ScCo2C in P6222 was studied in PBEsol+DMFT, where its largest lasting moment of a d shell in the paramagnet equals 0.205 μB, its largest instantaneous moment of a d shell equals 1.425 μB and its mass enhancement of the quasiparticles equals 1.396.

Au2AlInO4 in R-3m (on the lattice of Au2AlGaO4) was studied in PBEsol, where its density of states within about 0.2 eV of the Fermi level equals 0.091 states/eV per atom, its shear modulus (Hill average) equals 38.84 GPa, its Young's modulus (Hill average) equals 110.6 GPa, its elastic constant C11 equals 308.9 GPa, its elastic constant C12 equals 157.3 GPa and its elastic constant C13 equals 191.7 GPa.

Ag7Cu in Fmmm was studied in TM, where its volume equals 16 Å³/atom.

RePt3O6 in Cmmm was studied in r2SCAN, where its density of states within about 0.2 eV of the Fermi level equals 0.390 states/eV per atom.

Si4GeSSe9 in Cm was studied in rev-vdW-DF2, where its volume equals 22 Å³/atom.

Within r2SCAN, titanium aluminium carbide 312 MAX phase is found to have a lattice constant a of 3.069 Å, a lattice constant c of 18.63 Å, a density of 4.252 g/cm³, a mean distance to the nearest neighbour of 2.230 Å, a shortest distance from Al to its first shell of neighbours of 2.895 Å and a longest distance from Al to its first shell of neighbours of 3.069 Å. When it is measured, a = 3.07, c = 18.57 Å (MAX phase) and the density is 4.21 g/cm³.

TlInF6 in R-3 (on the lattice of TlGaF6) was studied in SCAN, where its mean electron effective mass equals 0.50 m_e.

Within HSE06, K5AgO2Se in P4/mmm is found to have a computed band gap of 2.8 eV.

TiWCo3 in Cc was studied in HISS, where its density of states within about 0.2 eV of the Fermi level equals 0.516 states/eV per atom.

Within r2SCAN, SrCoGaO6 in P312 is found to have a largest spin moment on one atom of 1.388 μB.

Mg3Cu3P4 in P-43m was studied in PET-OMat-S (machine-learned potential), where its longitudinal speed of sound in a polycrystal equals 5.461 km/s, its transverse speed of sound in a polycrystal equals 2.571 km/s and its elastic Debye temperature equals 328.5 K.

elemental tin (Sn) in C2/m was studied in r2SCAN, where its lowest optical phonon at the zone centre (negative if imaginary) equals 27.99 cm⁻¹.

Within PBEsol, Hf2TiW3C2 in P3m1 (under biaxial strain of +2.25% in the (0001) plane) is found to have a density of states within about 0.2 eV of the Fermi level of 0.980 states/eV per atom, an energy relative to the unstrained cell of 16.72 meV/atom and a mean in-plane stress, positive in tension of 8.167 GPa.

Within rev-vdW-DF2, PbMgSe2 in Amm2 is found to have a formation energy of -0.7 eV/atom.

Within GW (G0W0 from PBE), CsKTi2O12I2 in C2 (under biaxial strain of +0.8% in the (001) plane) is found to have a computed band gap of 4.3 eV.

Within MACE-MPA-0 (machine-learned potential), HfMnO4 in P21/c is found to have a shear modulus (Hill average) of 90.08 GPa, a Young's modulus (Hill average) of 229.2 GPa, a Poisson's ratio (Hill average) of 0.272, a longitudinal speed of sound in a polycrystal of 6.279 km/s, a transverse speed of sound in a polycrystal of 3.514 km/s and an elastic Debye temperature of 519.2 K.

Ni2CuAl in P2/m was studied in MACE-MPA-0 (machine-learned potential), where its formation energy equals -0.3 eV/atom. As measured, Ni2CuAl (alloy, Pm-3m) has a formation enthalpy of -155.6 kJ/mol, or -0.4032 eV/atom (high-temperature direct reaction calorimetry).

Within mBEEF, Ta2MnRu3 in P4/mmm is found to have a density of states within about 0.2 eV of the Fermi level of 0.386 states/eV per atom, a spin polarisation near the Fermi level of 7.33 % and a largest spin moment on one atom of 3.938 μB.

Within PBEsol, Ba2IrAu in R3m (ε_biax = +2.4% in the (0001) plane, all other strains zero) is found to have a mean Fermi velocity of 2.197 10⁵ m/s, an energy relative to the unstrained cell of 12.57 meV/atom and a mean in-plane stress, positive in tension of 2.274 GPa.

Within r2SCAN+D3(BJ), LaMgGeI in R-3m is found to have a volume of 31 Å³/atom.

WMoSe4 in Cmm2 was studied in MN12-L, where its computed smallest direct gap equals 1.495 eV. Experiment gives WMoSe4 (alloy, P63/mmc) a smallest direct gap of 1.56 eV (optical absorption at room temperature).

Within LDA, AlPSe in P21/m is found to have a hole mass (harmonic mean over directions) of 0.672 m_e.

V4Ni3Co in P4/mmm was studied in SevenNet-0 (machine-learned potential), where its formation energy equals -0.1 eV/atom.

mercuric tungstate (HgWO4) in Cmcm was studied in PBEsol, where its volume equals 13 Å³/atom. When HgWO4 (C2/c) is measured, the volume is 13.47 Å³/atom (295 K, diffraction).

RuCo8 in I4/mmm was studied in MACE-MPA-0 (machine-learned potential) (remark: without LO-TO splitting), where its highest zone-center phonon frequency equals 226 cm-1.

MgGeSi2N4 in I-4 was studied in PBEsol, where its density of states within about 0.2 eV of the Fermi level equals 0.083 states/eV per atom.

Al2LiAgO4 in P-6m2 was studied in PBEsol, where its mean electron effective mass equals 0.53 m_e.

Within r2SCAN, Cu3BiSe4 in C2/m is found to have a density of states within about 0.2 eV of the Fermi level of 0.402 states/eV per atom.

Au2AgCu2Zn2 in C2/m was studied in r2SCAN, where its bulk modulus equals 129 GPa.

Within LDA, Li6PO5Cl in F-43m is found to have a volume of 10 Å³/atom.

BaCr2O5 in Pmmn (ε_[001] = +1.5%, uniaxial) was studied in HSE06, where its lattice constant a equals 3.942 Å, its lattice constant b equals 10.18 Å, its lattice constant c equals 5.709 Å, its density equals 4.658 g/cm³, its mean distance to the nearest neighbour equals 1.850 Å and its shortest distance from O to its first shell of neighbours equals 1.661 Å.

delafossite copper(I) aluminate in R-3m (ε_[1-100] = +2%, uniaxial) was studied in r2SCAN, where its energy relative to the unstrained cell equals 3.314 meV/atom and its uniaxial stress, positive in tension equals 5.578 GPa.